1. IrAsTe [P2$_{1}$/c], (100) facet, film thickness 12.4 Å: r2SCAN meta-GGA VBM depth below vacuum 4.93 eV
2. BiSbO4 [I41/a]: DFT (PBEsol) (remark: doubtful: the cell is unstable against strain in DFT) C$_{11}$ 192.2 GPa, C$_{12}$ 151.3 GPa, C$_{13}$ 79.24 GPa, C$_{33}$ 166.1 GPa, C$_{44}$ 22.77 GPa
3. NiCO$_{5}$ [P1]: HSE06 hybrid DFT highest spin moment of any atom 1.663 μB
4. V$_{2}$CdBr$_{6}$, neutral Br-site vacancy (next to 3 V) in a sheet, 27-atom supercell: HLE17 (remark: not the ground state) total magnetization of the cell 19 μB, highest spin moment of any atom 2.992 μB
5. InGa$_{3}$PAs$_{3}$ [R3m]: r2SCAN+D4 formation energy from the elements -0.40 eV per atom
6. Pd$_{2}$Co$_{2}$Ni$_{2}$SiGe$_{2}$ [Pm]: DFT (PBEsol) electronic density of states near the Fermi level (within about 0.4 eV) 0.812 states/eV per atom, spin polarization near the Fermi level -20.07 %, highest spin moment of any atom 0.571 μB, Pd$_{2}$Co$_{2}$Ni$_{2}$Ge$_{3}$–Pd$_{2}$Co$_{2}$Ni$_{2}$Si$_{3}$ mixing energy (Amm2 endmembers as reference) 4.858 meV atom⁻¹
7. TaNb15 [Cmmm]: vdW-DF3-opt2 electronic density of states near the Fermi level (within about 0.4 eV) 1.439 states/eV per atom
8. Zr$_{3}$GeO$_{8}$ [P$\bar{4}$3m]: HISS average volume per atom 10.6 Å3/atom; vs measured: Zr3GeO8 (I-42m): volume 10.91 Å³/atom (diffraction)
9. FeCo$_{3}$ [I4/mmm]: DFT (PBEsol) bulk elastic modulus 229 GPa
10. Fe9O10 [P-1], neutral O vacancy (site 3 of 5), 38-atom cell, Fe-rich: r2SCAN+rVV10 (remark: not the ground state; doubtful: it includes the strain energy of another functional's geometry) energy of formation 0.81 eV
11. LaYPo$_{2}$ [P4/mmm]: LDA+SOC electronic density of states near the Fermi level (within about 0.4 eV) 0.789 states/eV per atom
12. hexagonal vanadium diboride: DFT (PBEsol) electronic density of states near the Fermi level (within about 0.4 eV) 0.401 states/eV per atom
13. PtNi$_{6}$Ge [P$\bar{6}$m2], neutral Ni-site vacancy (site 1 of 2), vs. pure elements, 24 atoms/cell: r2SCAN meta-GGA energy of formation 1.04 eV
14. K$_{2}$CuVS$_{4}$ [Fddd]: HSE06 hybrid DFT a-axis lattice constant 5.438 angstrom, b 13.09 angstrom, lattice constant c 22.87 angstrom
15. MnFe$_{3}$CoNi [P4mm], (110) facet, film thickness 6.9 Å: HSE06 hybrid DFT net magnetic moment μ 2.57 μB/atom
16. aluminum diboride [P6/mmm], As on the Al site, sublattice concentration 1/18: HSE06 hybrid DFT (remark: doubtful: it includes the strain energy of another functional's geometry) substitution energy E$_{sub}$ 3.49 eV